First-principles data

When a (100)-oriented surface of Fe5Ir4 (I4/mmm, #139) (7.8 Å thick layer) is calculated with DFT (PBEsol), the WF is 4.71 eV.

When neutral oxygen in an interstitial position in AlNi (I41/amd, #141) (nickel-rich, 36 atoms/cell) is calculated with DFT (PBEsol), the energy of formation is -0.60 eV.

In the lab, BaO2 (I4/mmm) shows a volume of 16.52 Å³/atom (diffraction). When BaO2 (Immm, #71) is calculated with DFT (PBEsol), the V/N is 17.8 Å^3/atom.

We ran SevenNet-l3i5 (machine-learned potential) on tellurium replacing antimony (site 3 of 3) in ordered AlAs0.625Sb0.375 (P1, #1) (substitution level 1/6) and found that its ΔE_sub is -0.36 eV.

When iron replacing platinum in In6Pt (P4/mmm, #123) (substitution level 1/4) is calculated with PBEsol+DMFT, the max. long-lived d moment (PM state) is 1.886 μ_B and the largest instantaneous d-shell magnetic moment is 2.333 μ_B.

We ran DFT (PBEsol) on Al substituting for Sn in In2SnTeO8 (Cmmm) (1 in 4) and found that its ΔE_sub is -1.00 eV.

When the (100) surface of NiAl2 (I4/mmm) (10.0 Å film) is calculated with EAM (force field), the surface energy γ is 1.37 J/m2.

We ran r2SCAN+SOC on Al2C3Ti5 MAX phase and found that its density of states N(E) averaged over approximately EF ± 0.4 eV is 0.328 states/eV per atom.

When tin replacing aluminum (site 3 of 6) in Al6Cu3Ru (P3m1, #156) (substitution level 1/24) is calculated with SG4 (remark: doubtful: it includes the strain energy of another functional's geometry), the ΔE_sub is 0.48 eV.

When the (110) surface of MgCd4O5 (I4/mmm) (9.3 Å film) is calculated with HSE03, the computed minimum direct band gap is 1.443 eV.

We ran SOGGA on the (110) surface of Rh2NiGe (Fm-3m) (8.3 Å film) and found that its magnetization M is 0.31 μ_B/atom.

When a sheet of Li2TeCl6 (P-31m) (3 layers) is calculated with r2SCAN+D3(BJ)-ATM, the cleaving energy is 0.16 J/m2.

When Cr5W4 (I4/mmm, #139) is calculated with HSE06 hybrid DFT, the density of states N(E) averaged over approximately EF ± 0.2 eV is 0.371 states/eV per atom.

When oxygen replacing nitrogen in LaNRh2Si2 (I4/mmm, #139) (substitution level 1/5) is calculated with HSE12, the density of states N(E) averaged over approximately EF ± 0.4 eV is 0.240 states/eV per atom.

When B4MoNbTa2 (Amm2, #38) is calculated with PBEsol+SOC, the density of states N(E) averaged over approximately EF ± 0.4 eV is 0.316 states/eV per atom.

We ran DFT (PBEsol) on a sheet of RhClI2 and found that its VBM depth below vacuum is 5.66 eV.

When a neutral missing tellurium atom (next to 4 Cd and 2 Mg) in ordered Mg0.5Cd0.5Te (C2/m, #12) (simulation box of 48 atoms) is calculated with r2SCAN meta-GGA, the mean outward displacement of first-shell atoms from the defect site is 0.266 Å and the maximum host-atom displacement Δr_max is 0.339 Å.

When rhenium replacing nickel in L12 FeNi3 (substitution level 1/24) is calculated with DFT (PBEsol) (remark: doubtful), the net μ_spin per cell is 35.23 μ_B.

We ran r2SCAN+rVV10 on a neutral Mo vacancy (site 2 of 2) in WTiMo2Se8 (Pmm2) (24-atom cell) and found that its density of states N(E) averaged over approximately EF ± 0.4 eV is 0.439 states/eV per atom.

We ran DFT (PBEsol) on Cl substituting for S (site 2 of 2) in BaHf4S8 (R-3m) (1 in 16) and found that its ΔE_sub is 0.37 eV.

When Au3BiCa4 (R-3m, #166) is calculated with vdW-DF-cx, the V/N is 24.7 Å^3/atom.

We ran r2SCAN meta-GGA on a (110)-oriented surface of CrV (Imma, #74) (4.7 Å thick layer) and found that its computed E_gap is 0.00 eV.

When a neutral missing phosphorus atom (site 6 of 6) in AsGa4In3P6 (Cm, #8) (simulation box of 28 atoms) is calculated with DFT (PBEsol), the computed largest energy gap near the Fermi level is 0.322 eV and the computed electronic gap between occupied and empty levels is 0.000 eV.

We ran DFT-LDA on Zn substituting for Ga (site 1 of 6) in Ga2TeS (Cm) (1 in 18) (remark: doubtful) and found that its net μ_spin per cell is 0.496 μ_B and its maximum local spin moment is 0.138 μ_B.

We ran PET-OMAD-S (machine-learned potential) on ScZrP2 (R-3m) and found that its compression modulus is 120 GPa.

We ran DFT (PBEsol) on infinite-layer NiO2Pr and found that its V/N is 11.8 Å^3/atom.

We ran BEEF-vdW on neutral antisite calcium on the zirconium sublattice in CaF6Zr (Cmme, #67) (simulation box of 32 atoms) (remark: doubtful: the cell's symmetry or starting geometry may have kept it from a lower structure) and found that its maximum local spin moment is 0.246 μ_B.

When nickel replacing cobalt in C2Co2Sr (I4/mmm, #139) (substitution level 1/10) is calculated with r2SCAN meta-GGA, the lattice constant a is 3.351 Å, the lattice parameter c is 10.92 Å, the doped-site bond distance d_avg, averaged over the 4 nearest neighbours is 1.976 Å and the relative change in volume per atom is 0.112 %.

We ran vdW-DF on arsenic replacing tellurium in RbSbTe2 (R-3m, #166) (substitution level 1/14) and found that its computed largest energy gap near the Fermi level is 0.839 eV and its computed electronic gap between occupied and empty levels is 0.000 eV.

We ran DFT (PBEsol) on aluminum replacing gallium (12-fold site) in Cu4Ga6Y (P-6m2, #187) (substitution level 1/18) and found that its ΔE_sub is -0.09 eV.

When undoped GeS3Sn (P21/c) is measured, the band gap is 2.23 eV. We ran HSE06 hybrid DFT on bismuth replacing sulfur (site 2 of 3) in GeS3Sn (P21/c, #14) (substitution level 1/24) (remark: doubtful) and found that its computed largest energy gap near the Fermi level is 0.969 eV.

We ran SevenNet-l3i5 (machine-learned potential) on SrAl2Ge2O8 (P-3) and found that its E_f is -2.47 eV per atom.